Calculated properties

Pb3TiZr2O9 (space group Cmmm), at 3 GPa / PBEsol / volume: 13.3 Å³/atom
Ca2P (space group R-3m), -1.5% biaxial strain in the (0001) plane / WC / calculated band gap: 0.00 eV
Ga4C (space group P-43m) / PBE / density of states within about 0.2 eV of the Fermi level: 0.324 states/eV per atom
Sb<sub>2</sub>Se<sub>3</sub>, 2D sheet / PBE+D3(BJ) / electron effective mass: 0.13 m_e
trigonal BaSrHgBi<sub>2</sub> (space group P3m1) / PET-OMAD-S (machine-learned potential) / lowest optical phonon at the zone centre (negative if imaginary): 51.93 cm⁻¹
BiFeO3 (space group Pm-3m) / HSE06 / largest spin moment on one atom: 4.270 μB [measured: BiFeO3 (R3c): ordered moment = 3.75 μB (for Fe)]
trigonal Hf<sub>2</sub>GeO<sub>6</sub> (space group P-3m1) / HSE06@PBE / calculated smallest direct gap: 3.839 eV
cubic AuScZn<sub>2</sub> (space group Fm-3m), lattice parameters set to AuAgZn<sub>2</sub> values / PBEsol / lowest optical phonon at the zone centre (negative if imaginary): 129.2 cm⁻¹
CoPt (space group Pm-3m) / PBEsol (remark: doubtful: the cell is unstable against strain in DFT) / elastic constant C11: 129.8 GPa / elastic constant C12: 299.1 GPa / elastic constant C44: 143.6 GPa
CuInSe2 (space group P-4m2), at 0.5 GPa / PET-MAD-S 1.6 (machine-learned potential) (remark: without LO-TO splitting) / highest zone-center phonon: 207 cm-1 [measured: CuInSe2 (I-42d) at ambient pressure: highest zone-centre phonon = 212 cm⁻¹ (unpolarised far-infrared reflectivity)]
rhombohedral TaTiCN (space group R3m) / PBEsol / density of states within about 0.2 eV of the Fermi level: 0.324 states/eV per atom / mean Fermi velocity: 6.829 10⁵ m/s
cubic perovskite NaTaO<sub>3</sub>, +3% strain applied along the [001] axis / SevenNet-0+D3(BJ) (machine-learned potential) / energy relative to the unstrained cell: 13.15 meV/atom / uniaxial stress, positive in tension: 10.84 GPa
InGaPSb (space group R3m), -0.5% biaxial strain in the (0001) plane / PBEsol / energy relative to the unstrained cell: 0.523 meV/atom / mean in-plane stress, positive in tension: -0.606 GPa
rhombohedral La<sub>2</sub>PbHfO<sub>6</sub> (space group R-3), under 1.5 GPa pressure / HSE06@PBE / calculated band gap: 3.45 eV
orthorhombic HfZrO<sub>4</sub> (space group Pmmn) / HSEsol / calculated band gap: 5.77 eV
Sc4InN5 (space group C2/m), -1.6% biaxial strain in the (001) plane / PBE / volume: 11.6 Å³/atom
rhombohedral Zr<sub>5</sub>Al<sub>2</sub>C<sub>3</sub> (space group R-3m), (11-20) biaxial strain, ε = +0.8% / PBEsol / lattice constant c: 51.84 Å / density: 5.538 g/cm³ / mean distance to the nearest neighbour: 2.429 Å / shortest distance from C to its first shell of neighbours: 2.240 Å / longest distance from C to its first shell of neighbours: 2.381 Å / strain normal to the (11-20) plane: -0.380 %
trigonal HfTi<sub>4</sub>S<sub>3</sub>Se<sub>7</sub> (space group P3m1) / r²SCAN+D3(BJ) / density of states within about 0.4 eV of the Fermi level: 0.184 states/eV per atom
ZrSnSi2O8 (space group Pm) / SevenNet-l3i5 (machine-learned potential) / formation energy: -2.48 eV/atom
rhombohedral InBN<sub>2</sub> (space group R3m) / PBEsol (remark: without LO-TO splitting) / highest zone-center phonon: 1151 cm-1
tetragonal InAl<sub>2</sub>As<sub>3</sub> (space group I-4m2) / PBEsol (remark: without LO-TO splitting) / highest zone-center phonon: 367 cm-1
monoclinic Mg<sub>3</sub>CdZn<sub>4</sub>O<sub>8</sub> (space group Pm) / PW91 / hole mass (harmonic mean over directions): 0.773 m_e
Sn2SSe, sheet, +2.4% uniaxial strain along a shortest lattice vector / WC / calculated smallest direct gap: 0.921 eV
Ho2YCo2Si3 (space group Cmcm) / PBE / formation energy: -0.76 eV/atom